Relaxed structures from a DFT study of C on S's site in ZnS (F-43m)

They can include metastable forms and reference structures, such as a clean host or a free molecule. Learned potentials proposed many of the starting structures, and made any amorphous part.

A periodic cell (CS26Zn27, charge -2), relaxed in r2SCAN:
54
Lattice="-8.0852 0 8.0852 0 8.0852 8.0852 -8.0852 8.0852 0" pbc="T T T"
Zn -5.386 2.703 2.697
Zn -8.094 5.431 2.705
Zn -10.743 8.079 2.704
S -4.038 4.048 4.045
S -6.717 6.758 4.022
S -9.417 9.45 4.029
Zn -8.087 2.704 5.435
Zn -10.778 5.388 5.391
Zn -5.423 5.401 5.388
Zn -13.464 8.079 5.425
Zn -8.092 8.079 5.354
Zn -10.778 10.764 5.388
S -9.425 6.729 6.742
S -4.034 6.736 6.731
S -12.135 9.449 6.748
S -6.737 9.43 6.731
S -9.433 12.133 6.736
S -6.702 4.02 6.76
Zn -10.733 2.704 8.08
Zn -8.085 5.349 8.081
Zn -13.462 5.431 8.074
Zn -10.812 8.079 8.075
Zn -5.384 8.087 8.081
Zn -8.086 10.789 8.081
Zn -10.778 13.487 8.116
Zn -15.936 8.325 8.311
Zn -13.694 10.562 8.306
S -6.734 6.729 9.433
S -12.141 6.755 9.449
S -9.435 9.43 9.43
S -4.033 9.43 9.436
C -14.823 9.451 9.428
S -12.143 12.107 9.405
S -6.734 12.133 9.432
S -9.413 14.841 9.416
S -9.409 4.021 9.463
Zn -13.707 8.323 10.541
Zn -15.945 10.564 10.554
Zn -10.778 5.4 10.747
Zn -8.087 8.087 10.783
Zn -10.82 10.79 10.786
Zn -13.468 13.436 10.783
S -9.436 6.737 12.133
S -12.153 9.404 12.098
S -6.732 9.429 12.135
S -14.848 12.108 12.107
S -9.427 12.116 12.128
S -12.128 14.815 12.125
Zn -13.466 10.791 13.431
Zn -10.78 8.136 13.472
Zn -16.137 13.485 13.473
S -12.125 12.116 14.826
S -14.837 14.839 14.839
S -9.403 9.401 14.851

A periodic cell (CS26Zn27, atomic moments summing to 1.3 μB), relaxed in r2SCAN with forces of up to 0.18 eV/Å left:
54
Lattice="-8.0852 0 8.0852 0 8.0852 8.0852 -8.0852 8.0852 0" pbc="T T T"
Zn -2.696 5.39 2.701
Zn -8.072 5.453 2.682
S -4.043 4.018 4.04
S -6.701 6.771 4.027
S -9.395 9.409 4.014
Zn -2.692 2.699 5.39
Zn -5.38 5.392 5.389
Zn -0.005 5.393 5.393
Zn -8.07 8.071 5.394
Zn -2.693 8.065 5.392
S -9.437 6.729 6.743
S -6.727 9.43 6.736
S -9.424 12.106 6.744
S -6.734 4.001 6.758
S -4.05 6.727 6.752
S -12.154 9.41 6.765
Zn -7.966 0.268 8.141
Zn -10.783 2.709 8.074
Zn -8.09 5.38 8.081
Zn -2.685 5.397 8.082
Zn -13.487 5.451 8.097
Zn -10.784 8.075 8.107
Zn -5.399 8.087 8.093
Zn -8.071 10.78 8.097
Zn -13.609 10.638 8.167
S -9.389 3.987 9.447
S -6.735 6.71 9.437
C -14.793 9.328 9.444
S -9.431 9.43 9.443
S -4.038 9.429 9.426
S -12.168 12.071 9.411
S -6.735 12.14 9.435
S -9.38 14.882 9.385
S -12.158 6.779 9.478
Zn -13.576 8.316 10.715
Zn -16.043 10.63 10.672
Zn -8.076 8.088 10.775
Zn -2.687 8.074 10.758
Zn -10.784 10.788 10.788
Zn -5.402 10.779 10.769
Zn -13.466 13.458 10.783
S -9.419 6.726 12.119
S -6.744 9.433 12.134
S -14.828 12.078 12.098
S -9.423 12.157 12.094
S -12.118 14.812 12.121
S -12.109 9.429 12.151
Zn -5.396 8.075 13.465
Zn -13.459 10.793 13.482
Zn -8.107 10.806 13.455
Zn -10.781 13.469 13.476
S -9.442 9.443 14.8
S -12.145 12.151 14.846
S -14.853 14.869 14.845

A periodic cell (CS26Zn27, charge +2), relaxed in r2SCAN with forces of up to 0.11 eV/Å left:
54
Lattice="-8.0852 0 8.0852 0 8.0852 8.0852 -8.0852 8.0852 0" pbc="T T T"
Zn -5.414 5.405 0.069
Zn -8.067 7.989 0.355
Zn -5.336 2.697 2.647
Zn -2.835 5.709 3.022
Zn -4.995 7.952 3.096
Zn -8.241 10.871 3.206
S -3.941 4.028 4.01
S -6.758 6.874 3.969
S -9.518 9.327 4.187
Zn -7.98 2.936 5.072
Zn -5.251 5.568 5.256
Zn -10.788 5.425 5.388
Zn -8.086 8.053 5.531
Zn -10.849 10.744 5.528
Zn -5.338 10.764 5.564
Zn -8.04 13.447 5.582
S -6.655 4.252 6.428
S -9.452 6.673 6.822
S -3.946 6.784 6.752
S -12.242 9.392 6.792
S -6.723 9.401 6.818
S -9.461 12.085 6.806
Zn -5.932 2.5 7.775
Zn -7.952 5.323 7.991
Zn -5.382 8.039 8.133
Zn -10.763 8.14 8.084
Zn -8.082 10.774 8.14
Zn -2.721 10.768 8.081
Zn -10.951 13.308 8.129
C -7.874 1.85 8.187
S -8.687 3.227 9.103
S -12.415 11.911 9.334
S -6.757 6.671 9.441
S -3.992 9.409 9.425
S -9.569 14.734 9.446
S -12.097 6.78 9.487
S -9.448 9.435 9.461
S -6.726 12.129 9.47
Zn -8.033 8.127 10.735
Zn -10.864 10.834 10.681
Zn -8.089 13.514 10.736
Zn -13.486 13.399 10.753
Zn -10.838 16.117 10.823
S -9.523 12.218 12
S -6.679 9.443 12.07
S -12.202 14.772 12.139
S -9.27 6.75 12.217
S -11.93 9.495 12.34
S -14.759 12.108 12.285
Zn -5.437 8.055 13.482
Zn -10.521 8.093 13.658
S -9.093 9.773 14.805
S -12.086 12.188 14.925
S -14.849 14.875 14.971

A periodic cell (CS26Zn27, charge +2, atomic moments summing to 1.1 μB), relaxed in r2SCAN with forces of up to 0.11 eV/Å left:
54
Lattice="-8.0852 0 8.0852 0 8.0852 8.0852 -8.0852 8.0852 0" pbc="T T T"
Zn -2.93 5.628 2.966
Zn -5.194 7.894 2.965
Zn -8.147 10.848 3.273
S -4.003 3.976 4.024
S -6.799 6.758 4.036
S -9.501 9.353 4.212
Zn -5.353 5.406 5.316
Zn -5.391 0.004 5.388
Zn -8.09 8.045 5.529
Zn -10.836 10.776 5.545
Zn -5.338 10.784 5.533
Zn -8.078 13.533 5.543
S -6.71 4.048 6.547
S -4.046 6.734 6.7
S -9.456 6.662 6.829
S -12.221 9.419 6.838
S -6.724 9.417 6.794
S -9.44 12.132 6.794
Zn -7.894 5.409 7.951
Zn -2.706 10.591 7.953
Zn -8.064 0.207 8.087
Zn -5.606 2.672 8.093
Zn -2.721 5.422 8.103
Zn -10.76 8.129 8.103
Zn -5.365 8.065 8.104
Zn -8.087 10.78 8.117
Zn -5.428 13.453 8.105
C -7.448 2.048 8.91
S -8.653 3.25 9.177
S -6.725 6.692 9.442
S -12.146 6.751 9.436
S -4.001 9.418 9.44
S -12.228 12.095 9.386
S -9.406 14.916 9.394
S -9.44 9.437 9.456
S -6.748 12.128 9.452
Zn -8.066 8.096 10.735
Zn -10.814 10.829 10.718
Zn -5.398 10.766 10.733
Zn -8.131 13.505 10.719
Zn -13.447 13.475 10.795
Zn -10.781 16.149 10.796
S -9.364 6.693 12.111
S -6.711 9.405 12.081
S -12.144 9.489 12.131
S -9.472 12.162 12.06
S -12.125 14.815 12.149
S -14.738 12.191 12.304
Zn -8.101 10.797 13.32
Zn -10.79 8.043 13.407
Zn -10.774 13.473 13.47
S -9.438 9.4 14.633
S -12.051 12.146 14.919
S -14.808 14.908 14.924

A periodic cell (CS26Zn27, charge +4), relaxed in r2SCAN:
54
Lattice="-8.0852 0 8.0852 0 8.0852 8.0852 -8.0852 8.0852 0" pbc="T T T"
Zn -5.484 5.44 0.1
Zn -5.402 2.687 2.725
Zn -8.038 5.389 2.723
Zn -2.918 5.644 3.006
Zn -5.06 7.879 3.077
Zn -8.139 10.775 3.106
S -3.97 3.973 4.066
S -6.727 6.766 4.084
S -9.443 9.318 4.141
Zn -7.938 2.884 5.175
Zn -10.78 5.449 5.386
Zn -5.28 5.438 5.356
Zn -2.643 7.971 5.423
Zn -13.469 8.095 5.402
Zn -8.045 8.076 5.521
Zn -10.726 10.731 5.48
Zn -5.405 10.78 5.487
Zn -8.054 13.425 5.491
S -6.639 4.066 6.661
S -9.447 6.706 6.799
S -3.984 6.726 6.805
S -12.104 9.364 6.783
S -6.702 9.417 6.811
S -9.403 12.088 6.792
Zn -5.022 2.983 7.816
Zn -7.807 5.607 7.854
C -8.664 1.632 8.057
Zn -5.376 8.072 8.136
Zn -8.048 10.775 8.143
Zn -3.149 10.887 8.06
Zn -10.731 13.436 8.136
Zn -10.704 8.118 8.161
Zn -8.04 15.963 8.211
S -8.854 3.017 9.004
S -6.73 6.705 9.485
S -12.121 6.766 9.467
S -9.395 9.433 9.483
S -4.045 9.418 9.49
S -12.102 12.109 9.51
S -6.724 12.118 9.496
S -9.434 14.78 9.512
Zn -8.063 8.108 10.787
Zn -10.712 10.771 10.803
Zn -13.447 13.491 10.803
Zn -10.794 16.142 10.81
S -9.448 12.199 12.126
S -12.148 14.832 12.148
S -9.338 6.702 12.17
S -6.723 9.415 12.155
S -14.776 12.122 12.166
S -12.029 9.485 12.261
S -9.616 9.788 14.702
S -12.25 12.315 14.813
S -14.826 14.862 14.869

A periodic cell (CS26Zn27, charge -1, atomic moments summing to 0.7 μB), relaxed in r2SCAN with forces of up to 0.12 eV/Å left:
54
Lattice="-8.0852 0 8.0852 0 8.0852 8.0852 -8.0852 8.0852 0" pbc="T T T"
Zn -5.383 2.695 2.696
Zn -8.089 5.413 2.691
Zn -10.73 8.096 2.69
S -4.03 4.027 4.049
S -6.726 6.732 4.04
S -9.354 9.477 3.97
Zn -8.103 2.69 5.419
Zn -10.778 5.389 5.388
Zn -5.392 5.391 5.392
Zn -13.472 8.097 5.425
Zn -8.086 8.095 5.351
Zn -10.779 10.748 5.388
S -4.039 6.731 6.739
S -9.446 6.764 6.728
S -6.732 9.431 6.729
S -9.44 12.111 6.73
S -6.742 4.036 6.755
S -12.2 9.477 6.81
Zn -10.737 2.694 8.071
Zn -13.468 5.411 8.087
Zn -8.103 5.404 8.069
Zn -10.825 8.096 8.087
Zn -5.387 8.091 8.082
Zn -8.088 10.78 8.081
Zn -10.781 13.477 8.094
Zn -15.949 8.243 8.253
Zn -13.762 10.698 8.334
S -9.393 4.025 9.439
S -6.733 6.734 9.434
C -14.82 9.346 9.433
S -9.44 9.431 9.435
S -4.028 9.43 9.429
S -12.158 12.111 9.427
S -6.736 12.114 9.433
S -9.41 14.833 9.406
S -12.143 6.747 9.456
Zn -15.877 10.698 10.53
Zn -13.689 8.24 10.607
Zn -10.776 5.389 10.766
Zn -8.087 8.09 10.781
Zn -10.818 10.777 10.793
Zn -13.452 13.489 10.797
S -9.434 6.73 12.126
S -12.15 9.387 12.103
S -6.738 9.431 12.133
S -14.81 12.122 12.113
S -9.429 12.117 12.12
S -12.108 14.851 12.138
Zn -13.451 10.775 13.444
Zn -8.081 5.39 13.471
Zn -10.779 8.112 13.475
S -9.402 9.388 14.848
S -12.123 12.119 14.829
S -14.827 14.815 14.823

A periodic cell (CS26Zn27, charge +1, atomic moments summing to 0.5 μB), relaxed in r2SCAN with forces of up to 0.12 eV/Å left:
54
Lattice="-8.0852 0 8.0852 0 8.0852 8.0852 -8.0852 8.0852 0" pbc="T T T"
Zn -8.075 5.449 2.681
Zn -2.702 5.388 2.689
S -4.041 4.015 4.041
S -6.705 6.768 4.019
S -9.4 9.407 4.01
Zn -10.782 5.394 5.39
Zn -5.396 5.386 5.381
Zn -8.076 8.071 5.388
Zn -2.693 8.064 5.39
Zn -10.78 10.775 5.389
S -9.434 6.722 6.744
S -4.057 6.716 6.737
S -6.736 9.418 6.736
S -9.427 12.103 6.734
S -6.738 3.989 6.758
S -12.16 9.401 6.758
Zn -7.975 0.264 8.148
Zn -13.484 5.447 8.089
Zn -8.085 5.379 8.081
Zn -2.691 5.394 8.074
Zn -10.786 8.075 8.098
Zn -5.396 8.086 8.087
Zn -8.082 10.78 8.088
Zn -13.602 10.634 8.169
S -9.399 3.985 9.434
S -6.738 6.714 9.432
C -14.798 9.326 9.441
S -9.431 9.416 9.436
S -4.046 9.424 9.429
S -12.167 12.069 9.411
S -6.741 12.13 9.425
S -9.389 14.865 9.386
S -12.159 6.77 9.466
Zn -13.577 8.316 10.698
Zn -16.059 10.642 10.665
Zn -8.081 8.084 10.778
Zn -2.687 8.076 10.756
Zn -10.786 10.782 10.781
Zn -5.402 10.789 10.769
Zn -13.474 13.458 10.777
S -9.428 6.713 12.117
S -12.115 9.42 12.149
S -6.741 9.426 12.126
S -14.836 12.07 12.093
S -9.437 12.149 12.091
S -12.121 14.804 12.11
Zn -8.107 10.812 13.445
Zn -8.086 5.395 13.477
Zn -5.397 8.071 13.461
Zn -13.471 10.788 13.479
S -9.444 9.445 14.793
S -12.145 12.139 14.832
S -14.853 14.864 14.847
Zn -10.791 10.792 16.156

A periodic cell (CS26Zn27, charge +3, atomic moments summing to 0.5 μB), relaxed in r2SCAN:
54
Lattice="-8.0852 0 8.0852 0 8.0852 8.0852 -8.0852 8.0852 0" pbc="T T T"
Zn -5.481 5.447 0.077
Zn -8.019 8.001 0.211
Zn -8.05 5.4 2.69
Zn -2.897 5.667 3.02
Zn -5.035 7.896 3.086
Zn -8.239 10.872 3.096
S -3.953 3.975 4.042
S -6.718 6.773 4.05
S -9.427 9.303 4.135
Zn -7.991 2.834 5.162
Zn -5.281 5.444 5.335
Zn -10.783 5.437 5.391
Zn -8.047 8.03 5.529
Zn -2.596 8.046 5.52
Zn -10.721 10.719 5.459
Zn -5.404 10.773 5.5
Zn -8.049 13.457 5.526
S -6.63 4.061 6.585
S -9.413 6.642 6.818
S -3.982 6.718 6.787
S -12.087 9.345 6.768
S -6.716 9.4 6.808
S -9.412 12.085 6.791
Zn -5.068 2.959 7.767
Zn -7.953 5.308 7.997
C -8.499 1.785 8.107
Zn -5.402 8.024 8.129
Zn -10.679 8.084 8.133
Zn -8.051 10.77 8.143
Zn -3.054 10.859 8.082
Zn -10.748 13.431 8.138
S -8.915 3.238 9.034
S -6.769 6.645 9.442
S -12.112 6.767 9.469
S -9.401 9.422 9.477
S -4.06 9.384 9.465
S -12.142 12.084 9.479
S -6.717 12.121 9.482
S -9.44 14.792 9.486
Zn -8.049 8.075 10.763
Zn -10.725 10.784 10.786
Zn -5.386 10.763 10.782
Zn -13.476 13.48 10.796
Zn -10.799 16.14 10.803
S -6.714 9.403 12.115
S -9.451 12.216 12.085
S -12.156 14.816 12.142
S -9.341 6.737 12.21
S -14.792 12.123 12.198
S -12.011 9.494 12.277
Zn -5.399 8.085 13.48
S -9.512 9.831 14.721
S -12.233 12.282 14.838
S -14.848 14.909 14.909

A periodic cell (CS63Zn64, charge -2), relaxed in r2SCAN:
128
Lattice="-10.7802 0 10.7802 0 10.7802 10.7802 -10.7802 10.7802 0" pbc="T T T"
Zn -5.377 2.692 2.693
Zn -8.089 5.405 2.692
Zn -10.781 8.133 2.697
Zn -13.428 10.78 2.697
S -4.04 4.043 4.045
S -6.737 6.741 4.043
S -9.415 9.452 4.022
S -12.109 12.143 4.026
Zn -10.78 10.78 5.344
Zn -8.088 2.692 5.404
Zn -10.784 5.395 5.397
Zn -5.394 5.39 5.387
Zn -13.474 8.087 5.389
Zn -8.108 8.111 5.367
Zn -16.165 10.777 5.396
Zn -13.452 13.456 5.367
S -6.736 4.043 6.741
S -9.427 6.735 6.739
S -4.042 6.735 6.738
S -12.125 9.433 6.736
S -6.736 9.43 6.736
S -14.822 12.133 6.738
S -9.434 12.127 6.73
S -12.129 14.823 6.736
Zn -10.78 2.695 8.136
Zn -13.473 5.388 8.088
Zn -8.107 5.367 8.111
Zn -16.172 8.088 8.088
Zn -10.784 8.08 8.081
Zn -5.391 8.089 8.087
Zn -18.865 10.78 8.133
Zn -13.481 10.777 8.08
Zn -8.089 10.785 8.072
Zn -16.194 13.455 8.109
Zn -10.777 13.473 8.073
Zn -13.472 16.17 8.089
S -12.123 6.731 9.438
S -6.736 6.735 9.432
S -14.824 9.434 9.437
S -9.432 9.431 9.433
S -4.04 9.431 9.433
S -12.129 12.126 9.432
S -6.736 12.125 9.433
S -14.825 14.823 9.432
S -9.433 14.823 9.433
S -12.127 17.521 9.433
S -9.411 4.019 9.456
S -17.535 12.143 9.452
Zn -13.426 2.695 10.781
Zn -10.779 5.342 10.782
Zn -16.164 5.395 10.777
Zn -18.864 8.132 10.78
Zn -13.479 8.08 10.777
Zn -8.089 8.073 10.785
Zn -16.216 10.78 10.781
Zn -10.783 10.778 10.778
Zn -5.375 10.786 10.786
Zn -13.488 13.473 10.784
Zn -8.082 13.479 10.778
Zn -16.195 16.147 10.803
Zn -10.775 16.186 10.785
Zn -13.451 18.891 10.803
Zn -21.33 11.012 11.011
Zn -19.093 13.249 11.009
S -12.106 4.019 12.15
S -14.821 6.735 12.135
S -9.432 6.727 12.129
S -12.128 9.431 12.129
S -6.736 9.43 12.129
S -17.538 9.452 12.146
C -20.214 12.133 12.128
S -14.831 12.126 12.128
S -9.432 12.127 12.128
S -4.032 12.127 12.131
S -17.538 14.8 12.109
S -12.128 14.823 12.129
S -6.736 14.822 12.129
S -14.823 17.516 12.123
S -9.432 17.526 12.129
S -12.107 20.232 12.112
Zn -19.097 11.013 13.244
Zn -21.333 13.249 13.249
Zn -13.45 5.367 13.454
Zn -16.194 8.111 13.452
Zn -10.776 8.073 13.473
Zn -13.489 10.785 13.472
Zn -8.083 10.778 13.478
Zn -16.219 13.475 13.476
Zn -10.783 13.479 13.479
Zn -18.866 16.123 13.476
Zn -13.481 16.175 13.481
Zn -16.166 18.86 13.48
S -12.129 6.735 14.825
S -14.826 9.43 14.825
S -9.432 9.431 14.825
S -17.541 12.106 14.8
S -12.128 12.125 14.825
S -6.736 12.126 14.825
S -20.233 14.8 14.803
S -14.826 14.816 14.821
S -9.432 14.822 14.825
S -17.522 17.512 14.82
S -12.125 17.518 14.821
S -14.82 20.214 14.821
Zn -16.195 10.805 16.146
Zn -18.865 13.475 16.123
Zn -21.539 16.147 16.146
Zn -13.474 8.089 16.17
Zn -10.775 10.786 16.186
Zn -13.48 13.479 16.177
Zn -16.172 16.169 16.169
Zn -18.862 18.86 16.176
S -12.128 9.431 17.522
S -14.823 12.12 17.519
S -9.431 12.126 17.529
S -17.52 14.817 17.515
S -12.123 14.816 17.524
S -20.218 17.515 17.518
S -14.822 17.516 17.519
S -17.521 20.214 17.521
Zn -13.451 10.805 18.891
Zn -16.165 13.479 18.861
Zn -18.861 16.175 18.86
Zn -21.537 18.891 18.89
S -12.104 12.105 20.238
S -14.818 14.816 20.218
S -17.52 17.518 20.216
S -20.229 20.231 20.235

A periodic cell (CS63Zn64, atomic moments summing to 1.3 μB), relaxed in r2SCAN:
128
Lattice="-10.7802 0 10.7802 0 10.7802 10.7802 -10.7802 10.7802 0" pbc="T T T"
Zn -10.764 8.145 2.679
S -4.034 4.032 4.037
S -6.738 6.736 4.039
S -9.399 9.484 4.011
S -12.085 12.112 4.003
Zn -5.389 5.389 5.386
Zn -13.473 8.09 5.383
Zn -8.088 8.105 5.371
Zn -2.691 8.077 5.385
Zn -10.764 10.767 5.383
Zn -5.389 10.773 5.389
Zn -13.451 13.467 5.367
S -6.739 4.034 6.739
S -9.428 6.735 6.736
S -4.04 6.73 6.737
S -12.126 9.433 6.737
S -6.736 9.427 6.744
S -14.822 12.127 6.736
S -9.428 12.129 6.734
S -12.123 14.813 6.732
Zn -13.478 5.395 8.082
Zn -8.093 5.37 8.098
Zn -16.173 8.089 8.086
Zn -10.777 8.085 8.085
Zn -5.39 8.079 8.088
Zn -13.472 10.781 8.089
Zn -8.086 10.782 8.082
Zn -2.694 10.775 8.082
Zn -16.191 13.469 8.104
Zn -10.774 13.474 8.085
Zn -5.391 13.476 8.087
Zn -13.473 16.171 8.086
S -12.126 6.734 9.434
S -6.745 6.724 9.437
S -14.827 9.435 9.437
S -9.43 9.431 9.434
S -4.043 9.431 9.434
S -12.125 12.13 9.433
S -6.739 12.126 9.434
S -14.826 14.812 9.435
S -9.432 14.825 9.433
S -12.122 17.519 9.434
S -9.438 3.999 9.46
S -17.558 12.114 9.467
Zn -16.179 5.405 10.776
Zn -10.782 5.381 10.777
Zn -18.873 8.142 10.793
Zn -13.476 8.086 10.782
Zn -8.088 8.082 10.781
Zn -16.185 10.766 10.798
Zn -10.779 10.781 10.78
Zn -5.388 10.783 10.78
Zn -13.474 13.473 10.785
Zn -8.085 13.479 10.78
Zn -16.196 16.142 10.787
Zn -10.774 16.179 10.786
Zn -13.443 18.898 10.787
Zn -10.653 0.266 10.856
Zn -19.011 13.326 10.863
S -12.074 3.985 12.13
S -14.821 6.735 12.133
S -9.432 6.725 12.125
S -12.125 9.43 12.129
S -6.74 9.432 12.125
C -20.2 12.038 12.137
S -14.827 12.128 12.128
S -9.432 12.128 12.127
S -4.037 12.131 12.122
S -17.578 14.756 12.114
S -12.127 14.825 12.127
S -6.738 14.826 12.125
S -14.823 17.517 12.116
S -9.431 17.535 12.125
S -12.067 20.288 12.086
S -17.569 9.499 12.166
Zn -18.99 11.031 13.393
Zn -21.436 13.332 13.373
Zn -13.451 5.363 13.462
Zn -16.196 8.113 13.466
Zn -10.777 8.081 13.47
Zn -5.389 8.086 13.47
Zn -13.477 10.782 13.472
Zn -8.086 10.782 13.474
Zn -2.681 10.769 13.451
Zn -16.178 13.475 13.48
Zn -10.78 13.479 13.474
Zn -5.39 13.476 13.467
Zn -18.862 16.158 13.469
Zn -13.47 16.183 13.473
Zn -8.091 16.181 13.466
S -12.118 6.722 14.814
S -14.818 9.427 14.82
S -9.436 9.432 14.819
S -17.507 12.13 14.838
S -12.127 12.126 14.819
S -6.739 12.132 14.818
S -20.209 14.773 14.781
S -14.822 14.83 14.813
S -9.433 14.828 14.818
S -17.521 17.512 14.815
S -12.117 17.548 14.8
S -14.818 20.219 14.812
Zn -21.55 16.147 16.15
Zn -8.088 8.085 16.166
Zn -10.78 10.783 16.171
Zn -5.392 10.784 16.163
Zn -18.85 13.481 16.174
Zn -13.478 13.477 16.162
Zn -8.091 13.477 16.166
Zn -16.171 16.171 16.167
Zn -10.785 16.19 16.152
S -12.125 9.428 17.513
S -14.822 12.13 17.516
S -9.435 12.131 17.517
S -17.517 14.833 17.526
S -12.132 14.838 17.501
S -20.217 17.516 17.516
S -14.824 17.524 17.513
S -17.519 20.214 17.513
Zn -10.798 13.488 18.848
Zn -8.095 10.771 18.864
Zn -18.863 16.184 18.875
Zn -21.552 18.891 18.886
S -12.136 12.139 20.194
S -14.827 14.832 20.214
S -17.53 17.546 20.225
S -20.237 20.275 20.249
Zn -13.474 13.482 21.547

A periodic cell (CS63Zn64, charge +2, atomic moments summing to 1.2 μB), relaxed in r2SCAN with forces of up to 0.11 eV/Å left:
128
Lattice="-10.7802 0 10.7802 0 10.7802 10.7802 -10.7802 10.7802 0" pbc="T T T"
Zn -8.088 5.386 2.713
Zn -5.385 8.085 2.713
Zn -2.98 5.688 3.046
Zn -7.784 10.481 3.05
Zn -10.666 13.362 3.104
S -4.021 3.974 4.074
S -6.719 6.724 4.058
S -9.462 9.414 4.09
S -12.141 12.05 4.162
Zn -5.387 5.368 5.421
Zn -8.065 8.049 5.434
Zn -13.477 8.08 5.407
Zn -2.671 8.085 5.423
Zn -16.167 10.773 5.422
Zn -5.35 10.765 5.433
Zn -10.765 10.735 5.528
Zn -13.47 13.457 5.515
Zn -8.038 13.463 5.529
Zn -10.762 16.171 5.512
S -6.709 4.007 6.724
S -9.446 6.739 6.735
S -4.019 6.714 6.745
S -12.143 9.394 6.801
S -6.72 9.418 6.753
S -14.854 12.119 6.81
S -9.409 12.104 6.806
S -12.115 14.812 6.81
Zn -8.01 5.43 7.999
Zn -2.732 10.707 7.998
Zn -16.164 8.083 8.107
Zn -10.773 8.069 8.127
Zn -5.365 8.064 8.093
Zn -8.049 10.749 8.137
Zn -18.864 10.781 8.107
Zn -13.478 10.775 8.131
Zn -5.367 13.472 8.126
Zn -13.478 16.175 8.144
Zn -8.078 16.177 8.13
Zn -16.214 13.472 8.17
Zn -10.761 13.457 8.153
Zn -10.774 18.91 8.17
S -9.386 4.052 9.249
S -6.726 6.727 9.433
S -4.031 9.422 9.434
S -12.126 6.694 9.477
S -14.833 9.428 9.475
S -9.424 9.411 9.461
S -17.609 12.142 9.532
S -12.128 12.116 9.469
S -6.713 12.121 9.46
S -14.833 14.814 9.474
S -9.421 14.824 9.468
S -12.119 17.528 9.474
Zn -10.577 5.444 10.614
Zn -2.745 13.273 10.614
Zn -10.775 0.211 10.801
Zn -8.299 2.69 10.8
Zn -13.442 8.111 10.796
Zn -8.056 8.082 10.787
Zn -16.163 10.817 10.795
Zn -10.762 10.783 10.799
Zn -5.384 10.755 10.787
Zn -13.466 13.48 10.809
Zn -8.085 13.461 10.796
Zn -5.414 16.14 10.796
Zn -16.197 16.152 10.803
Zn -10.783 16.163 10.808
Zn -13.455 18.892 10.805
Zn -8.121 18.859 10.794
C -10.198 2.112 11.699
S -11.418 3.332 11.793
S -14.816 6.733 12.126
S -9.413 6.7 12.14
S -17.516 9.429 12.138
S -6.72 9.416 12.141
S -9.424 12.121 12.147
S -4.003 12.109 12.14
S -17.606 14.76 12.118
S -6.737 14.812 12.149
S -14.83 17.523 12.131
S -12.066 20.298 12.12
S -12.114 9.43 12.15
S -14.821 12.127 12.152
S -12.127 14.823 12.151
S -9.432 17.516 12.151
Zn -10.752 8.091 13.46
Zn -13.467 10.786 13.492
Zn -8.073 10.773 13.477
Zn -16.174 13.492 13.453
Zn -10.777 13.475 13.482
Zn -5.394 13.452 13.457
Zn -18.827 16.168 13.499
Zn -13.482 16.179 13.475
Zn -16.162 18.861 13.496
Zn -10.794 18.87 13.454
Zn -13.471 21.524 13.5
S -14.807 9.416 14.839
S -9.41 9.406 14.821
S -12.121 12.123 14.831
S -6.709 12.108 14.823
S -14.846 14.833 14.811
S -9.428 14.818 14.832
S -17.512 17.514 14.847
S -12.138 17.542 14.81
S -14.818 20.209 14.847
S -12.062 6.72 14.856
S -17.499 12.159 14.872
S -20.134 14.837 14.943
Zn -10.762 10.767 16.148
Zn -13.49 13.48 16.136
Zn -8.072 13.458 16.148
Zn -10.784 16.188 16.136
Zn -16.161 16.176 16.188
Zn -18.855 18.865 16.201
S -12.09 9.404 17.506
S -14.822 12.143 17.516
S -9.408 12.101 17.492
S -12.156 14.852 17.465
S -14.819 17.516 17.541
S -17.478 14.84 17.582
S -20.203 17.549 17.588
S -17.515 20.211 17.553
Zn -10.792 13.488 18.731
Zn -13.467 16.166 18.858
S -12.135 12.079 20.03
S -14.776 14.822 20.257
S -17.511 17.529 20.255
S -20.227 20.303 20.312
